DFT results

tetragonal WO3 (space group P4/nmm, No. 129), (001)-plane biaxial strain: -1%; GGA-PBEsol; mean in-plane stress, positive in tension -4.686 GPa
Mg6CdZnO8 (space group P4/mmm, No. 123), -2% axial strain in the [001] direction; GGA-PBEsol; electron effective mass 0.27 m_e
LaBi2Pb (space group P4/mmm); WC; density of states within about 0.2 eV of the Fermi level 0.609 states/eV per atom; mean Fermi velocity 6.518 10⁵ m/s
K3PS2Se2 (space group Fmm2, No. 42); GGA-PBE; calculated band gap 2.1 eV
BN (space group P63/mmc, No. 194), relaxed from the NiAs structure type; LDA (VWN); calculated smallest direct gap 5.115 eV [expt.: BN (hexagonal (h-BN), P63/mmc): smallest direct gap = 6.4 eV (film, 300 K, photocurrent spectroscopy)]
PdNiGe (space group P3m1, No. 156), (0001)-plane biaxial strain: +0.8%; MACE-MPA-0 (machine-learned potential); energy relative to the unstrained cell 0.792 meV/atom; mean in-plane stress, positive in tension 1.088 GPa
Ge6SiC5 (space group Cm, No. 8); LDA (remark: doubtful: it includes the strain energy of another functional's geometry); formation energy 0.7 eV/atom
TaVSe5 (space group I4mm, No. 107); LDA; magnetic moment 0.0 μB/atom